When unstrained MgSe (zinc blende, F-43m) is measured, the band gap is 4.05 eV (300 K). According to evGW@r2SCAN, MgSe [#136] (biaxial ε<sub>∥</sub> = +0.8%, (100) plane) has a theoretical direct gap E<sub>g</sub>,dir of 4.872 eV. At the LDA level, KAu [P-6m2] shows a theoretical direct gap E<sub>g</sub>,dir of 2.044 eV. According to PBEsol+D3(BJ), Cu<sub>2</sub>POF<sub>5</sub> [#44] has a theoretical VBM–CBM gap of 1.10 eV. According to r2SCAN, Fe<sub>6</sub>ZnGe [#123] (biaxial ε<sub>∥</sub> = -0.8%, (001) plane) has a net magnetization of 1.84 μB/atom. According to HSE06, SrSnTe2 [R-3m] has a V/N of 35.3 A^3/atom. At the r2SCAN-L level, Nb<sub>2</sub>SiP [#99] shows a DOS within ~0.2 eV of E<sub>F</sub> of 0.504 states/eV per atom and a ⟨v<sub>F</sub>⟩ of 4.126 10⁵ m/s. At the PBEsol level, ScHfPtZn [#99] shows a bulk resistivity × MFP, c direction of 21.81 10⁻¹⁶ Ω m², a ν (Hill average) of 0.316, a longitudinal sound speed in the polycrystalline material of 4.136 km s⁻¹, a transverse elastic wave velocity in the polycrystal of 2.144 km s⁻¹ and a Debye temperature derived from elastic moduli of 274.9 K. At the r2SCAN level, In<sub>4</sub>CN<sub>2</sub>O [#121] shows a formation enthalpy of -0.22 eV atom⁻¹. According to PBEsol, AgSn2 [I4/mcm] has a theoretical density of 8.328 g cm⁻³, a ⟨d<sub>NN</sub>⟩ of 2.944 Å, a length of lattice vector a of 6.932 Å, a cell length c of 5.731 Å and an average of the 15 shortest interatomic distances from the Sn site of 3.399 Å. In the lab, In2O3 (R-3c) shows a volume of 12.61 Å³/atom (diffraction). According to LDA, In<sub>2</sub>O<sub>3</sub> [#160] has a V/N of 13.2 A^3/atom. At the PBEsol level, YGaN<sub>2</sub> [#156] shows a theoretical density of 5.303 g cm⁻³, a ⟨d<sub>NN</sub>⟩ of 2.019 Å, a length of lattice vector a of 3.518 Å, a cell length c of 5.452 Å and an average of the 4 shortest interatomic distances from the Ga site of 2.049 Å. Experiment gives ZnS (F-43m) a thermal conductivity of 0.27 W/(cm K), or 27 W/(m K) (cubic, 300 K). According to PBEsol, zinc-blende ZnS [F-43m] has an average κ<sub>L</sub> at room temperature of 41.39 W/(m K) and an isotropic average of the lattice thermal conductivity tensor at room temperature in the absence of isotopic disorder of 48.17 W/(m K).